DFT results

hexagonal La$_{2}$O$_{3}$ by r²SCAN → shear modulus μ 43 GPa, E-modulus 115 GPa
9R-MnBaO$_{3}$ (10$\bar{1}$1) surface by r2SCAN+U → E$_{ads}$ (H$_{2}$O, metal/metalloid ion site) -1.02 eV
SiAs$_{4}$Se$_{8}$ (P$\bar{1}$), neutral V$_\text{Se}$ defect, Se-rich by r2SCAN+rVV10 → ΔE$_{f}$ 0.33 eV
Ho2C2Se (C2/c) by HSE06 (remark: 4f levels left out) → calculated band gap 0.00 eV
Re$_{4}$InC$_{14}$O$_{14}$I$_{3}$ (P$\bar{1}$) by r2SCAN+rVV10 → E$_{f}$ -0.69 eV per atom
SnAu$_{11}$Sr (C2/m) by r²SCAN → crystallographic density D$_{x}$ 15.24 g/cm^3, E$_{hull}$ (compound itself excluded from the hull) 35 meV atom⁻¹, energy of cohesion 3.46 eV per atom, DOS(E$_{F}$) 0.27 per eV per atom
BiSbTe$_{3}$ (R3m) by the study of doping limits (r2SCAN+rVV10, against HSE06's band edges) → n-type doping limit below the conduction band minimum 0.13 eV, Fermi-level limit for hole doping, measured upward from the top of the valence band -0.31 eV
InNb3O9 (C2/c) by r2SCAN+rVV10 → calculated band gap 4.08 eV
Ba2TmGaSe5 (Cmc21) by r²SCAN → crystallographic density D$_{x}$ 5.71 g/cm^3, E$_{hull}$ (compound itself excluded from the hull) 7 meV atom⁻¹
Zn$_{3}$Rb$_{2}$F$_{8}$ (11$\bar{2}$3) surface (R$\bar{3}$m) by r2SCAN+rVV10 → surface energy per unit area 0.47 J/m^2
Cr$_{7}$Mn$_{16}$AgO$_{32}$ (P$\bar{1}$) by HSE06 → E$_{f}$ -2.02 eV per atom
Ti2GeSi3 (C2221), dilute Co solute by r²SCAN → ΔH$_{sol}$(Co) 0.69 eV, Co dissolution enthalpy under solute-saturated conditions 1.80 eV, change in crystal volume on incorporating a single cobalt impurity -6.1 Å³
Rh$_{6}$HoSb$_{4}$ (P$\bar{6}$m2) by r²SCAN → volume 18.0 Å³ per atom
InBi$_{2}$O$_{6}$ (P321) by r²SCAN → volume 13.7 Å³ per atom
Hf$_{8}$GeSi$_{7}$ (P$\bar{1}$) by r²SCAN → net spin moment 0.00 μ_B/atom
CuBa$_{2}$O$_{2}$Cl (R$\bar{3}$m) by r²SCAN → volume 25.1 Å³ per atom [experimental value: volume = 24.99 Å³/atom (diffraction)]
Ba5Ge2N6 (C2/c) by HSE06 → net spin moment 0.00 μ_B/atom
ZnSrLi$_{2}$ (R3m) by rev-vdW-DF2 → volume 25.8 Å³ per atom
Mg6Bi2PN (Fm-3m) by HSE06 → calculated band gap 0.97 eV
ZrGe (210) surface (Pnma) by RPBE → DFT-RPBE adsorption energy E$_{ad}$ of molecularly adsorbed H$_{2}$O -0.56 eV
SnHgAg$_{2}$Se$_{2}$S$_{2}$ (C2) by r2SCAN+rVV10 → E$_{f}$ -0.28 eV per atom
MgCa$_{2}$O$_{3}$ (P$\bar{3}$m1) by an estimate of Ce³⁺'s light (PBEsol ΔSCF and a learned potential's force constants, scaled to measurement) → predicted energy of the 5d–4f luminescence of Ce³⁺ 2.26 eV
PtGe2 (Pnnm) by r²SCAN → shear modulus μ 59 GPa, E-modulus 154 GPa
kermesite (Sb2OS2) (P-1) by HSE06 → calculated direct gap E$_{g}$^dir 1.98 eV
CaZnOS (P63mc) by r2SCAN+rVV10 → shear modulus μ 39 GPa, E-modulus 100 GPa
PdZr$_{3}$ (Cmcm), elements: metals by r²SCAN → formation energy of the most stable exchange antisite pair 1.21 eV
CoNi3Si4 (P21/m), (001) surface, no spin by r²SCAN → surface energy per unit area 1.94 J/m^2
fcc Nd (Fm-3m), (110) surface by r²SCAN → work function Φ 3.08 eV [experimental value: Nd (approximately A3 (hexagonal), P63/mmc): work function = 3.3 eV (thermionic emission)]
kappa-phase Mo$_{4}$Hf$_{9}$Ge by r²SCAN → crystallographic density D$_{x}$ 12.18 g/cm^3, E$_{hull}$ (compound itself excluded from the hull) -5 meV atom⁻¹, energy of cohesion 6.21 eV per atom, DOS(E$_{F}$) 0.57 per eV per atom
Y24Cu7FeO48 (P-1) by r2SCAN+U → bulk modulus B$_{0}$ 151 GPa
Bi16O16(SO3)7(SeO3) (P1), (1-10) surface by r²SCAN → surface energy per unit area 0.37 J/m^2
SnTi$_{3}$O$_{8}$ (P2) by r²SCAN → energy to create one oxygen vacancy on a crystal facet 1.12 eV